Simulation summary

| Compound | Space group | System | experiment | Theory | Remark | Result |
|---|---|---|---|---|---|---|
| GST-124 | No. 160 | neutral Ge-site vacancy, supercell size: 28 atoms | - | rev-vdW-DF2 | - | calculated widest gap near the Fermi level 0.279 eV; calculated gap between filled and empty levels 0.000 eV |
| CuNi3 | - | (111) film, about 8 Å thick | - | r2SCAN | - | net moment 0.48 μB per atom |
| Fe1 Mn1 P2(010) surface | No. 31 | film thickness 15.5 Å | - | PET-OMat-S (machine-learned potential) | - | surface energy 2.28 J/m² |
| ordered ZnS0.5Se0.5(10-10) surface | No. 186 | film thickness 6.7 Å | - | PBEsol | - | electron affinity 3.84 eV |
| Cs1 F6 Ti1 Tl1 | No. 156 | - | - | SCAN | doubtful | mean electron mass 7.67 electron masses |
| Ta2VW3 | Cmmm | - | - | PBE | - | density of states within about 0.2 eV of the Fermi level 0.763 states/eV per atom |
| α-NiS | P63/mmc | (10-10) surface, 11.9 Å film | bulk NiS (hexagonal NiAs-type, low-temperature phase, P63/mmc): band gap 0.15 eV (single crystal, optical reflectivity) | PBE | - | calculated band gap 0.00 eV |
| Cl1 F1 Sr1(11-20) surface | No. 194 | film thickness 8.2 Å | - | PBEsol | - | surface energy 0.53 J/m² |